| compound | symmetry | system | theory | remark | result | measured |
|---|---|---|---|---|---|---|
| C₁₈H₁₀Cl₂P₂ | No. 14 | - | r2SCAN+D3(BJ) | - | atomic volume 11.9 Å³/atom | - |
| CdMg₃Se₆Zn₂ | No. 8 | - | PET-MAD-S 1.6 (machine-learned potential) | - | atomic volume 25.5 Å³/atom | - |
| CdPb₄SeTe₄ | No. 44 | - | hybrid DFT (HSE06) | doubtful | hole effective mass (harmonic mean over directions) 0.194 mₑ | - |
| BiCs₂I₆In | No. 225 | - | hybrid DFT (HSE06) | - | calculated band gap 0.93 eV | - |
| CCdCsFO₃ | No. 187 | - | DFT (PBEsol) | - | formation enthalpy -1.73 eV per atom | - |
| O₆P₄S | No. 14 | at 2 GPa | r2SCAN+rVV10 | - | atomic volume 14.2 Å³/atom | - |
| AgIn₆NiPd₄ | No. 139 | - | hybrid DFT (HSE06) | - | calculated band gap 0.00 eV | - |
| Co₆Rh | No. 12 | - | PBEsol+DMFT | - | maximum dynamically screened moment of a d shell in the paramagnetic state 0.722 Bohr magnetons; instantaneous d-shell moment (maximum over sites) 1.620 Bohr magnetons; quasiparticle mass renormalization 2.095 | - |
| Xe | Im-3m | - | DSH | - | calculated minimum direct band gap 10.31 eV | Xe (Fm-3m): band gap = 9.3 eV (exciton series limit in absorption and reflection) |
| CuTi₂ | No. 227 | - | DFT (r2SCAN) | - | electronic DOS in a window of about ±0.4 eV centered on the Fermi energy 0.797 states/eV per atom; spin polarisation near the Fermi level 6.92 %; largest atomic spin magnetic moment 0.702 Bohr magnetons | - |
| Bi₅PSc₆ | No. 12 | - | PET-MAD-S 1.6 (machine-learned potential) | - | bulk modulus B0 65 GPa | - |
| Rh5Cu3 | Cmmm | on the lattice of Pt5Cu3 | DFT (LDA) | - | electronic DOS in a window of about ±0.2 eV centered on the Fermi energy 1.592 states/eV per atom | - |
| Hg₂Pb₂Se₅Sn | No. 160 | - | vdW-DF2 | - | electronic DOS in a window of about ±0.4 eV centered on the Fermi energy 0.227 states/eV per atom | - |
| GeMg₆O₈ | No. 225 | - | DD-r2SCANH | - | calculated band gap 8.04 eV | - |
| Co₅Mo₃ | No. 123 | - | EAM (force field) | not the ground state; doubtful: it relaxed to a cell whose proportions differ from the given one's by over 8% | min. optical phonon freq. at Γ (imag. as negative) 87.15 cm⁻¹ | - |
| Zr2CrWN4 | C2/m | - | DFT (PBEsol) | - | magnetization M 0.33 μ_B/atom | - |
| N₂TaW | No. 187 | -3.6% biaxial strain in the (0001) plane | DFT (r2SCAN) | - | min. optical phonon freq. at Γ (imag. as negative) 139.4 cm⁻¹ | - |
| I₂PdTe | No. 11 | - | r2SCAN+D3(BJ) | doubtful: this method may have relaxed the cell to another structure than the given one | unit-cell parameter a 7.005 Å; unit cell dimension b 4.027 Å; c-axis lattice parameter 9.344 Å; density 6.580 g/cm³; average nearest-neighbor distance 2.787 Å; β angle of the conventional unit cell 110.9 deg | - |
| CO2 | P42/mnm | at 2 GPa | HSE06+D3 | - | atomic volume 12.9 Å³/atom | CO2 (Pa-3) at ambient pressure: volume = 14.82 Å³/atom (150 K, diffraction) |
| Cl₄KLa | No. 123 | on the lattice of KLaBr4 | LAK | - | calculated band gap 3.65 eV | - |
| CuMo₈ | No. 139 | - | PET-OMat-S (machine-learned potential) | - | atomic volume 15.4 Å³/atom | - |
| Cl₂LiO₄Sb₃ | No. 38 | - | DFT (PBEsol) | doubtful | effective mass of electrons 0.56 mₑ | - |
| CoNi5 | C2/m | - | optB88-vdW | - | magnetization M 0.78 μ_B/atom | - |
| cobalt trichloride | No. 162 | - | DD-RSH-CAM | - | calculated minimum direct band gap 4.422 eV; median optical excitation energy 8.511 eV | - |
| Hf4SnS9Se | P3m1 | - | PBEsol0 | - | calculated band gap 1.87 eV | - |
| magnesium metasilicate | No. 14 | +1% biaxial strain in the (100) plane | r2SCAN+D3(BJ) | - | calculated band gap 5.67 eV | unstrained MgSiO3 (enstatite, Pbca): band gap = 8.8 eV (300 K, normal-incidence specular reflectance) |
| GeHfO₃ | No. 221 | - | DFT (r2SCAN) | - | calculated minimum direct band gap 2.137 eV | - |
| Ta3WAl12 | Immm | +1% biaxial strain in the (001) plane | DFT (r2SCAN) | - | atomic volume 15.7 Å³/atom | - |
| NbPtSe₈Sn₂ | No. 10 | - | HSE06+D3(BJ) | - | calculated band gap 0.00 eV | - |
| HfLa₂Rh₄Sn₃ | No. 115 | - | PET-MAD-S 1.6 (machine-learned potential) | - | min. optical phonon freq. at Γ (imag. as negative) 30.11 cm⁻¹ | - |
| ordered Zr₀.₅Ti₀.₅Co | No. 123 | P4/mmm order with 67% unlike pairs | PBEsol+DMFT | - | maximum dynamically screened moment of a d shell in the paramagnetic state 0.547 Bohr magnetons; instantaneous d-shell moment (maximum over sites) 1.631 Bohr magnetons; quasiparticle mass renormalization 1.803 | - |
| Fe₂Ni₉Pt | No. 123 | - | DFT (PBEsol) | - | magnetization M 0.95 μ_B/atom | - |